Experiment gives TiNiSn (F-43m) a volume of 17.44 Å³/atom (diffraction). According to GGA-PBEsol, half-Heusler TiNiSn has an average volume per atom of 16.8 Å³/atom.
At the GGA-PBE level, Mg₄LaNi [P-62m] shows an enthalpy of formation of -0.15 eV per atom.
At the GGA-PBEsol level, NaGaTe2 [I4/mcm] shows an average volume per atom of 27.6 Å³/atom.
In experiments on unstrained HfO2 (phase not stated), the smallest direct gap is 5.9 eV. At the GW (G0W0 from PBE) level, t-HfO₂ (+2% biaxial (110) strain at constant perpendicular cell length) shows a theoretical lowest direct band-gap energy E_dir of 6.348 eV.
According to PET-MAD-S 1.6 (machine-learned potential), In3GaTe4 [I422] (+3% biaxial strain in the (110) plane) has an energy difference ΔE with respect to the unstrained lattice of 8.507 meV per atom and a mean in-plane stress (negative in compression) of 1.339 GPa.
According to GGA-PBE, MnCo₄Ni₃ [P-4m2] (+1% strain applied along the [001] axis) has a DOS within ~0.2 eV of E_F of 1.040 states/eV per atom, a degree of spin polarisation around E_F of -53.58 %, a maximum local spin moment of 3.012 Bohr magnetons, an energy difference ΔE with respect to the unstrained lattice of 0.517 meV per atom and a uniaxial stress (+ tensile, − compressive) of 1.632 GPa.
According to GGA-PBE, BaSrTi₂O₆ [Pm] (remark: doubtful) has a harmonic mean of the directional hole effective masses of 1.486 mₑ.
According to r²SCAN, Sr₂RuNbO₆ [P4/mmm] (at 4.5 GPa) has a theoretical bandgap of 0.00 eV.
According to r²SCAN+rVV10, FeIr3 [Pm-3m] (remark: not the ground state) has an elastic stiffness constant C44 of 222.0 GPa, a maximum local spin moment of 3.246 Bohr magnetons, a Poisson's ratio (Hill) of 0.280, an aggregate compressional wave velocity V_P of 5.312 km/s, an aggregate shear-wave velocity V_S of 2.935 km/s and a Θ_D (elastic) of 406.9 K.
According to GGA-PBE, NbSi3C2Ge2 [P3m1] has an average volume per atom of 14.5 Å³/atom.
At the PET-MAD-S 1.6 (machine-learned potential) level, cubic vacancy-ordered double perovskite Rb₂SnI₆ (biaxially strained by -1.2% in the (001) plane) shows an energy difference ΔE with respect to the unstrained lattice of 0.552 meV per atom and a mean in-plane stress (negative in compression) of -0.173 GPa.
As measured, unstrained AgAlS2 (I-42d) has a band gap of 3.13 eV (single crystal, room-temperature gap). At the PBE0@PBE level, AgAlS₂ [P3m1] (uniaxial [1-100] strain of +2%, laterally clamped) shows a theoretical lowest direct band-gap energy E_dir of 3.673 eV.
According to RPBE, Co₂GaAl [P4/mmm] (biaxially strained by -1% in the (110) plane) has an average volume per atom of 11.9 Å³/atom.
According to GGA-PBE, BaSrLaRuO₆ [R3] has an average volume per atom of 15.6 Å³/atom.
According to r²SCAN, Cs3Sr [Pm-3m] has an elastic stiffness constant C44 of 2.39 GPa and a Poisson's ratio (Hill) of 0.323.
At the rev-vdW-DF2 level, BN [Fmm2] (-2% strain applied along the [001] axis) shows a lowest zone-center optical phonon frequency (negative if imaginary) of 739.0 1/cm.
According to GGA-PBE, rutile VO₂ [P4₂/mnm] (+3% strain applied along the [100] axis) has a net magnetic moment μ of 0.33 μ_B/atom.
Measurements on unstrained Pt2Si (I4/mmm) find a volume of 15.49 Å³/atom (diffraction). At the MACE-MPA-0 (machine-learned potential) level, β-Pt₂Si (-1.5% strain applied along the [1-100] axis) shows an average volume per atom of 14.8 Å³/atom.
At the mBJ level, CdZnS2 [P3m1] (-0.5% biaxial strain in the (0001) plane) shows an average electron effective mass of 0.27 mₑ.
According to rVV10, AlB2As3 [P3m1] has an enthalpy of formation of 0.29 eV per atom.
Measurements on unstrained AlN (P63mc) find an electronic permittivity of 4.6. At the GGA-PBEsol level, wurtzite AlN [P63mc] (+1% uniaxial strain along [1-100]) shows a lowest zone-center optical phonon frequency (negative if imaginary) of 235.3 1/cm and a relative permittivity ε_r (electronic contribution, averaged over directions) of 4.573.
According to DFT-LDA, CoPd3Si4 [Pm] has a DOS within ~0.2 eV of E_F of 0.289 states/eV per atom.
According to rev-vdW-DF2, Sn₂Si₃C₄Ge [P3m1] has a lattice parameter along the a axis of 3.168 Å, a unit-cell parameter c of 16.80 Å, a density of 5.030 g cm⁻³ and a mean nearest-neighbour distance of 2.042 Å.
At the GGA-PBEsol level, Rb4GaVF12 [P-3m1] (+3% uniaxial strain along [0001]) shows a lowest zone-center optical phonon frequency (negative if imaginary) of 27.77 1/cm and a relative permittivity ε_r (electronic contribution, averaged over directions) of 2.217.